ilmenite NiTiO3 (R-3), -1% uniaxial strain along [0001]
functional: r²SCAN+rVV10
remark: not the ground state
volume: 9.9 Å³ per atom
experiment: unstrained NiTiO3 (R-3): volume = 10.08 Å³/atom (diffraction)

Ba4P2FBr (P2/m, #10)
functional: PBEsol
volume: 32.7 Å³ per atom

CsNaMoCl6 (P312, #149)
functional: PBEsol
magnetic moment: 0.22 μB per atom

FePt5 (Cmmm, #65)
functional: EAM (force field)
remark: without LO-TO splitting
highest zone-center phonon: 200 cm⁻¹

Zn3Cd2In2S8 (F222, #22)
functional: PBEsol+D3
remark: doubtful: it includes the strain energy of another functional's geometry
energy of mixing from Zn5In2S8 and Cd5In2S8 in the I-4m2 structure: 6.415 meV/atom

Pb2Ge2S3Se (R-3m, #166)
functional: r2SCAN
volume: 23.7 Å³ per atom

antiperovskite Co3CuN
functional: SOGGA11
bulk modulus: 205 GPa

Fr2AgScBr2Cl4 (I4/mmm, #139)
functional: PBE0
calculated band gap: 5.15 eV

Cd3Zn2STe4 (Cm, #8)
functional: HSE06
shortest distance from Te to its first shell of neighbours: 2.658 Å
longest distance from Te to its first shell of neighbours: 2.852 Å

NbPd2 (Immm), -3% biaxial strain in the (100) plane, other dimensions held
functional: OFR2
density of states within about 0.2 eV of the Fermi level: 0.575 states/eV per atom
mean Fermi velocity: 5.598 10⁵ m/s
energy relative to the unstrained cell: 50.19 meV/atom
mean in-plane stress, positive in tension: -18.56 GPa

CdInGaSe2Te2 (C2, #5), under uniaxial strain of -2.4% in the [001] direction
functional: HSE06
calculated band gap: 1.74 eV

In3Ga2P2As3 (C2, #5)
functional: HSE06
calculated band gap: 1.13 eV

Hf3TeSe5 (P31m)
functional: rev-vdW-DF2
lowest optical phonon at the zone centre (negative if imaginary): 59.31 cm⁻¹

LaScSb (P4/nmm)
functional: HSE06
calculated band gap: 0.00 eV

Sr2AgO2I (R-3m, #166)
functional: PBEsol
static dielectric constant: 7.9

Li2SrSnTe2Se2 (Fmm2, #42)
functional: HSE06
calculated band gap: 1.74 eV

MnCo4Ga3 (R-3m, #166), (0001) biaxial strain, ε = -3.6%
functional: HSE06
calculated band gap: 0.00 eV

Y2N (P-3m1, #164)
functional: r2SCAN
lattice constant a: 3.514 Å
lattice constant c: 5.964 Å
density: 4.994 g/cm³
mean distance to the nearest neighbour: 2.425 Å

ZnTiIrGa (F-43m, #216)
functional: r2SCAN
formation energy: -0.59 eV per atom

MgZn4SSe4 (R3m, #160)
functional: LDA
volume: 21.9 Å³ per atom

Zr4Mo4Al3Ga (Amm2, #38), (001) biaxial strain, ε = -1.2%
functional: PET-OMat-S (machine-learned potential)
volume: 18.0 Å³ per atom

Ag2PtPd (P4/mmm, #123)
functional: LDA
remark: doubtful: it includes the strain energy of another functional's geometry
formation energy: 0.04 eV per atom

CuCd2GaTe4 (I-42m, #121)
functional: r2SCAN
lowest optical phonon at the zone centre (negative if imaginary): 45.02 cm⁻¹
mean lattice thermal conductivity at 300 K: 4.544 W/(m K)
lattice thermal conductivity across the c axis at 300 K: 4.608 W/(m K)
lattice thermal conductivity along the c axis at 300 K: 4.416 W/(m K)
mean lattice thermal conductivity at 300 K with a single isotope of each element: 4.609 W/(m K)

Ag2MgSnCl6 (R3, #146)
functional: WC
calculated band gap: 2.94 eV

Y3ScC2Te2 (P3m1), on the lattice of Y3ScC2Se2
functional: TPSS
density of states within about 0.2 eV of the Fermi level: 0.155 states/eV per atom

NiCN2 (P-6m2)
functional: PBEsol
volume: 9.3 Å³ per atom
experiment: NiCN2 (P63/mmc): volume = 9.98 Å³/atom (293 K, diffraction)

In3Ga5P2As6 (R3m), at 2 GPa
functional: r2SCAN
volume: 23.5 Å³ per atom

NiTi (P2_1/m, #11)
functional: MEAM (force field)
remark: doubtful: it relaxed to a cell whose proportions differ from the given one's by over 8%; without LO-TO splitting
highest zone-center phonon: 309 cm⁻¹

GeSnS3Te (P3m1, #156), -1.5% biaxial strain in (0001), no Poisson relaxation
functional: r²SCAN+D3(BJ)
lowest optical phonon at the zone centre (negative if imaginary): 27.05 cm⁻¹

MgAu2ZnGa (P3m1, #156)
functional: r2SCAN
lowest optical phonon at the zone centre (negative if imaginary): 59.38 cm⁻¹

Fe3PbGe2 (P-6m2, #187)
functional: r²SCAN+rVV10
volume: 16.6 Å³ per atom

LiBr (P4_2/mnm, #136)
functional: PBEsol
lowest optical phonon at the zone centre (negative if imaginary): 16.19 cm⁻¹
mean electronic relative permittivity: 2.746
long-wavelength refractive index (mean over directions): 1.657
birefringence (extraordinary less ordinary index): -0.003
experiment: LiBr (phase not stated): electronic permittivity = 3.17 (4 K); LiBr (rocksalt, Fm-3m): refractive index = 1.78 (single crystal)